Rb2VCl4Br2 [I4/mmm], (101) surface, 11.5 Å film | r²SCAN+D3(BJ)-ATM | electron affinity: 5.5 eV
NiAl5 [P-3m1] | DFT-r2SCAN | lattice constant a: 2.799 Å | lattice constant c: 12.99 Å | density: 3.646 g/cm³ | mean distance to the nearest neighbour: 2.629 Å | shortest distance between two atoms: 2.458 Å
Sn2Pt3S3Se7 [P3m1], Pt(i)^0 defect, 45-atom cell, from the pure elements | DFT-HSE06 (remark: doubtful: it includes the strain energy of another functional's geometry) | defect formation energy: 0.8 eV
HfTiW14 [Cmmm], V(W)^0 defect (site 5 of 6), 32-atom cell | vdW-DF2 | density of states within about 0.4 eV of the Fermi level: 0.617 states/eV per atom
La2Cu3Ga4Ge [P-4m2], neutral Cu vacancy (4-fold site), 40-atom cell, from the pure elements | DFT-r2SCAN | defect formation energy: 0.5 eV
Zr8NbMoGa6 [I-42m] | DFT-r2SCAN | density of states within about 0.4 eV of the Fermi level: 0.888 states/eV per atom | shear modulus (Hill average): 50.52 GPa | Young's modulus (Hill average): 133.9 GPa | energy of mixing from Zr4NbGa3 and Zr4MoGa3 in the I4/mcm structure: -3.387 meV/atom | Poisson's ratio (Hill average): 0.325 | longitudinal speed of sound in a polycrystal: 5.166 km/s
NaIn2GaF6 [Fm-3m] | DD-RSH-CAM | calculated widest gap near the Fermi level: 5.286 eV | calculated gap between filled and empty levels: 5.286 eV
Rh2AgGa2 [P4/mbm], Rh(Ag)^0 defect, 30-atom cell, from the pure elements | DFT-PBEsol | defect formation energy: 0.3 eV
Hg3Zn2Se5 [Cm], V(Zn)^0 defect (site 2 of 2), 30-atom cell | DFT-HSE06 | calculated widest gap near the Fermi level: 0.803 eV | calculated gap between filled and empty levels: 0.000 eV
Ru3Ir [Pmmn] | MACE-MPA-0 (machine-learned potential) | energy of formation: 0.0 eV/atom
Mg3Cd4Se2Te5 [P1], Ga(Cd) defect (site 1 of 4), 1 in 8 | DFT-PBEsol | substitution energy: 1.0 eV
MgY3Cu8 [Cm], Au substituting for Cu (site 3 of 4), 1 in 24 | r²SCAN+SOC | density of states within about 0.4 eV of the Fermi level: 0.553 states/eV per atom
Fe2Pt2Ni5, (100) surface slab, about 12 Å thick (on the ordered crystal's own axes), with Co for the outermost Ni | DFT-HSE06 | density of states within about 0.2 eV of the Fermi level: 0.324 states/eV per atom | spin polarisation near the Fermi level: -26.03 % | largest spin moment on one atom: 3.319 μB
V2Ir9Ni [P4/mmm], neutral Ir vacancy (site 2 of 4), 48-atom cell, from the pure elements | DFT-HSE06 (remark: doubtful: it includes the strain energy of another functional's geometry) | defect formation energy: 3.6 eV
La2Rh3AuGa4 [P-4m2] | DFT-r2SCAN | lattice constant a: 4.317 Å | lattice constant c: 10.35 Å
Al2Ga2Se4TeS [P1] | PET-OMat-S+D3(BJ) (machine-learned potential) | volume: 27 Å³/atom
HgSnBi2 [R-3m], (11-20) surface, 4.4 Å film | DFT-r2SCAN | mean distance to the nearest neighbour: 3.022 Å | distance between the film's outermost nuclei: 3.049 Å | shortest distance between two atoms: 2.968 Å
PtAu8 [I4/mmm] | EAM (force field) | bulk modulus: 166 GPa
Ba5Mg4Au4 [P-1], Ca substituting for Mg, 1 in 8 | DFT-PBEsol | density of states within about 0.4 eV of the Fermi level: 0.779 states/eV per atom
Pb2HgO2Cl2 [C2/m], (010) surface, 3.9 Å film | DFT-HSE06 | calculated smallest direct gap: 4.153 eV
BaSn2Ge [I-42m] | DFT-PBEsol | density of states within about 0.4 eV of the Fermi level: 0.469 states/eV per atom | shear modulus (Hill average): 23.94 GPa | Young's modulus (Hill average): 60.46 GPa | highest zone-centre vibration of the computed cell: 163.0 cm⁻¹ | energy of mixing from BaGe3 and BaSn3 in the I4/mmm structure: 20.83 meV/atom | Poisson's ratio (Hill average): 0.263
RhCu4Zn5 [P4/mmm], (101) surface, 8.7 Å film | DFT-HSE06 | calculated band gap: 0.0 eV
Mg3ZrPt2 [Pmc21] | DFT-r2SCAN | lattice constant a: 4.192 Å | lattice constant b: 8.164 Å | lattice constant c: 6.542 Å
SrMgZn2F8 [Cmmm] | DFT-r2SCAN | calculated smallest direct gap: 5.671 eV
AgFeF4 [Cmcm], Sn(Fe) defect, 1 in 6 | r²SCAN+rVV10 (remark: not the ground state) | net spin moment of the cell: 24 μB | largest spin moment on one atom: 4.065 μB
Hg2Zn2Se3Te [P-4m2], Fe substituting for Zn, 1 in 8 | r²SCAN+rVV10 | net spin moment of the cell: 4.074 μB | largest spin moment on one atom: 3.498 μB
BaBiO3 [R3], Sn substituting for Bi (site 2 of 2), 1 in 8 | DFT-PBEsol | substitution energy: -1.5 eV
In4AlN3P2 [R3m] | PET-OMat-S (machine-learned potential) | bulk modulus: 88 GPa
RuCo2GeSi2 [P4mm] | DFT-PBEsol | elastic constant C13: 188.2 GPa | elastic constant C33: 197.5 GPa | elastic constant C44: 64.35 GPa | largest spin moment on one atom: 0.530 μB | Poisson's ratio (Hill average): 0.388 | longitudinal speed of sound in a polycrystal: 5.748 km/s
Al2SiO5 [Cmcm] | DFT-PBEsol | volume: 9 Å³/atom; vs measured: Al2SiO5 (P-1): volume 9.13 Å³/atom (diffraction)
Li3UO4 [I4/mmm], (100) surface, 4.4 Å film | DFT-PBEsol | ionization energy: 2.2 eV
CoCuIn2 [P6/mmm], Mg(In) defect (next to 6 Cu), 1 in 18 | MACE-MPA-0 (machine-learned potential) | substitution energy: -0.2 eV